Computed values

According to vdW-DF-cx, a (010)-oriented orthorhombic CoNbP surface (Pnma) (5.4 Å thick) has a calculated electronic band gap of 0.00 eV.
According to r2SCAN+D3(BJ), a (110)-oriented cubic CuInRhZr surface (F-43m) (11.3 Å thick) has a surface energy of 1.91 J m⁻².
At the HSE12 level, monoclinic AgGeSe₄Sn (C2) shows a DOS within ~0.4 eV of EF of 0.351 states/eV per atom.
At the PET-OMAD-S (machine-learned potential) level, Ga substituting for Pt (site 3 of 3) in La2Pt4Al3Si (C222) (1 in 12) shows a ΔE_sub of 1.51 eV.
At the AM05 level, neutral H in an interstitial position in rhombohedral AsIPb₂ (R3m) (periodic cell with 28 atoms) shows a DOS within ~0.4 eV of EF of 0.173 states/eV per atom.
At the HSE06 level, Co8Ga (I4/mmm) shows a calculated electronic band gap of 0.00 eV.
At the HSE06 level, Mg replacing vanadium in rhombohedral barium orthovanadate (Ba₃V₂O₈) (R-3m) (on 1 of 4 sublattice sites) shows a calculated widest DOS gap near the Fermi level EF of 2.113 eV, a calculated E_LUMO − E_HOMO of 1.903 eV, a net spin magnetic moment per cell of 3 Bohr magnetons and a largest local magnetic moment (spin contribution) of 0.834 Bohr magnetons. In the lab, undoped Ba3V2O8 (R-3m) shows a band gap of 3.8 eV (powder, diffuse reflectance).
According to HISS, a (11-20)-oriented rhombohedral AuBi₆Pd surface (R-3) (10.5 Å thick) has a DOS within ~0.2 eV of EF of 0.318 states/eV per atom.
At the SevenNet-l3i5 (machine-learned potential) level, trigonal AgAu₂SrZn₂ (P-3m1) shows a K0 of 58 GPa.
According to rVV10, Te replacing Se (site 1 of 2) in monoclinic Br₂NbSe₂ (C2/m) (on 1 of 20 sublattice sites) has a ΔE_sub of 0.46 eV.
According to r²SCAN, tetragonal Al₂CuSe₄ (P-42m) has a DOS within ~0.4 eV of EF of 0.513 states/eV per atom.
According to r2SCAN+SOC, Y replacing La in tetragonal Ca₃LaPd₄ (P4/mmm) (on 1 of 4 sublattice sites) has a DOS within ~0.4 eV of EF of 0.352 states/eV per atom.
According to optB88-vdW, tetragonal AuCu₂Pd₅ (I4/mmm) has a DOS within ~0.4 eV of EF of 0.859 states/eV per atom.
At the LAK level, a neutral S interstitial in MgSnS2 (Pmmm) (24-atom cell) shows a DOS within ~0.4 eV of EF of 0.006 states/eV per atom.
At the HSEsol level, neutral antisite Ti on the Al sublattice (site 1 of 2) in trigonal Al₃Ru₆TaTi₂ (P-3m1) (periodic cell with 36 atoms) shows a DOS within ~0.4 eV of EF of 0.451 states/eV per atom.
According to r²SCAN, a neutral Pt interstitial in hexagonal La₃NiPt₂Zn₃ (P-62m) (periodic cell with 27 atoms) has a maximum atomic displacement in the host lattice of 2.433 Å.
According to PBEsol, Ir4Co (I4/m) has an a-axis lattice constant of 5.958 Å, a lattice parameter c of 3.765 Å, a calculated density of 20.57 g/cm3, an average nearest-neighbor distance of 2.646 Å and a minimum interatomic distance of 2.643 Å.
According to r2SCAN+rVV10, the (10-11) surface of Ti (P6/mmm) (11.4 Å film) has a calculated electronic band gap of 0.00 eV. Experiment gives bulk Ti (P63/mmc) a band gap of 0 eV (a metal, no gap).
According to r2SCAN0, Bi substituting for Fe in Li2FeBr4 (Cmmm) (1 in 4) (remark: doubtful) has a calculated widest DOS gap near the Fermi level EF of 1.700 eV.
At the HSE06+D3 level, orthorhombic tellurium dioxide (TeO₂) (Pmc2₁) shows a cell volume per atom of 15.6 Å³ per atom. As measured, TeO2 (P41212) has a volume of 14.70 Å³/atom (diffraction).
At the HSE06 level, the neutral Cr vacancy in monoclinic potassium bichromate (K₂Cr₂O₇) (C2/c) (periodic cell with 44 atoms) shows a calculated widest DOS gap near the Fermi level EF of 2.737 eV, a calculated E_LUMO − E_HOMO of 2.737 eV, a net spin magnetic moment per cell of 6 Bohr magnetons and a largest local magnetic moment (spin contribution) of 1.707 Bohr magnetons.
According to r²SCAN, a (110)-oriented tetragonal CuTa₅W₄ surface (P4/mmm) (6.8 Å thick) has an electron work function of 4.88 eV.
According to r²SCAN, MnAu14Ge (Amm2) has an a-axis lattice constant of 9.387 Å, a unit cell dimension b of 5.862 Å and a lattice parameter c of 10.16 Å.
At the r²SCAN level, S replacing N (site 3 of 7) in monoclinic Al₃Ga₃N₇Sc (Cm) (on 1 of 21 sublattice sites) shows a calculated widest DOS gap near the Fermi level EF of 2.403 eV and a calculated E_LUMO − E_HOMO of 0.360 eV.
At the r²SCAN level, the (110) surface of Rb2CdZn2O4 (C2/m) (6.5 Å film) (remark: doubtful: the reference from which the result counts may be unsound) shows a surface energy of 0.56 J m⁻².
At the HSE06 level, the (10-10) surface of trigonal strontium zinc oxide (SrZnO₂) (P3₁21) (16.3 Å thick) shows a CBM depth below vacuum of 1.73 eV.
According to PBEsol, Hf replacing Zr (15-fold site) in orthorhombic IrNZr₃ (Cmcm) (on 1 of 18 sublattice sites) has a ΔE_sub of -0.06 eV.
According to Stillinger-Weber (force field), monoclinic ordered Hg₀.₅Zn₀.₅S₀.₂₅Te₀.₇₅ (Cm) (remark: without LO-TO splitting) has a highest-frequency Γ mode without LO–TO splitting of 389 1/cm.
At the HISS level, a (111) slab of Br₆Rb₂Zr (slab thickness of about 12 Å, indexed in the ordered cell, Rb atoms nearest the surface replaced with Tl) shows a CBM depth below vacuum of 3.66 eV.
At the r²SCAN level, Sn replacing Co in L12 Co₃Ti (Pm-3m) (on 1 of 24 sublattice sites) (remark: doubtful: the cells may differ in a second way, such as a distortion that only some of them made, so their differences needn't come from the stated change) shows a DOS within ~0.4 eV of EF of 0.686 states/eV per atom, a spin polarization around the Fermi energy of -75.44 %, a net spin magnetic moment per cell of 18.34 Bohr magnetons and a largest local magnetic moment (spin contribution) of 1.736 Bohr magnetons.
According to PBEsol, a neutral Cu vacancy (site 2 of 4) in AgCu8In3 (P3m1) (36-atom cell) has a DOS within ~0.4 eV of EF of 0.319 states/eV per atom.
According to HSE06, a (001)-oriented orthorhombic AgMg₂Sr surface (Cmcm) (8.4 Å thick) has a calculated electronic band gap of 0.00 eV.